Computed values

Q: What does DFT (LDA) give for zinc-blende CdSe [F-43m]?
A: The shear modulus (VRH average) is 16.52 GPa, the VRH Young's modulus is 45.27 GPa, the c11 is 70.93 GPa, the c12 is 51.87 GPa, the c44 is 23.87 GPa and the ω_max(Γ) of the simulation cell is 192.4 1/cm.
As measured, CdSe (F-43m) has a Young's modulus of 53 GPa (film, on GaSb (211)B substrate, nanoindentation). As measured, CdSe (P63mc) has a shear modulus of 15 GPa (polycrystal, 298 K).

Q: What does DFT (LDA) give for beta-H2CdO2?
A: The calculated direct band gap is 2.030 eV.

Task: estimate the DFT-PBEsol result for LuBi2O4I [P4/mmm] (remark: without LO-TO splitting).
Answer: ω_max(Γ) 528 1/cm

Q: What does DFT-PBEsol give for Mg2Pb [Fm-3m]?
A: The a is 6.827 Å, the ρ_calc is 5.339 g/cm3 and the mean nearest-neighbour distance is 2.956 Å.
Experiment gives it a = 6.836 Å (300 K) and a density of 5.1 g/cm³ (antifluorite).

Q: What does DFT-PBEsol give for ordered Hf0.5Ti0.5N [R3m]?
A: The θD from elastic constants is 462.2 K.

Q: What does GFN1-xTB (tight binding) give for WSi3C4 [P3m1]?
A: The cell volume per atom is 11.9 A^3/atom.

Task: estimate the DFT-PBE result for carbon [Fd-3m] (+0.8% strain applied along the [001] axis).
Answer: effective mass of electrons 0.40 m₀
Measurements on unstrained C (diamond, Fd-3m) find an electron mass of 0.386 m_e (single crystal, conductivity, time-resolved cyclotron resonance).

Task: estimate the DFT (r2SCAN) result for AgCuAl2 [Fm-3m].
Answer: mean density of states in a window of roughly ±0.2 eV centred on EF 0.357 states/eV per atom, ⟨vF⟩ 8.804 10⁵ m/s, ħω_p (directional average) 7.312 eV and product of resistivity and electron mean free path, averaged over directions 9.442 10⁻¹⁶ Ω m²

Task: estimate the DFT-PBEsol result for O3-NaScO2 ((0001) in-plane biaxial strain of +2%, no out-of-plane cell relaxation).
Answer: mean nearest-neighbour distance 2.225 Å, shortest center-to-vertex distance in the O coordination polyhedron 2.146 Å and distance from oxygen to the furthest atom in its first coordination sphere 2.146 Å

Q: What does DFT-PBEsol give for NbRuRhAl [P4mm]?
A: The cell volume per atom is 14.3 A^3/atom.

Task: estimate the DFT (r2SCAN) result for AgCu2Sb [P-6m2] (at the lattice parameters of InCu2Sb).
Answer: basal-plane ρλ 9.152 10⁻¹⁶ Ω m² and product of resistivity and electron mean free path along the c direction 8.286 10⁻¹⁶ Ω m²

Task: estimate the DFT-PBEsol result for Au5Ag [R32].
Answer: mean density of states in a window of roughly ±0.2 eV centred on EF 0.308 states/eV per atom, ħω_p (directional average) 8.051 eV, ħω_p,ab 8.102 eV, Drude plasma frequency for light polarized along c 7.946 eV, product of resistivity and electron mean free path, averaged over directions 9.121 10⁻¹⁶ Ω m² and basal-plane ρλ 8.958 10⁻¹⁶ Ω m²

Q: What does MACE-MPA-0 (machine-learned potential) give for Ag3OI [Pm-3m]?
A: The bulk modulus is 68 GPa.

Task: estimate the GW (G0W0 from PBE) result for ordered In0.5Al0.5P [P3m1] ((0001) in-plane biaxial strain of -1.5%).
Answer: calculated E_gap 2.01 eV
Experiment gives In0.5Al0.5P (alloy, F-43m) a smallest direct gap of 2.61 eV (film, 6e+17 carriers per cm³, p-type cladding layer in laser structure, photoreflectance).

Q: What does DFT-PBE give for B2 RuAl [Pm-3m]?
A: The cell volume per atom is 13.5 A^3/atom.
Experimentally, it has a volume of 13.39 Å³/atom (diffraction).

Q: What does DFT-PBE give for ScAl2N3 [P3m1]?
A: The cell volume per atom is 11.9 A^3/atom.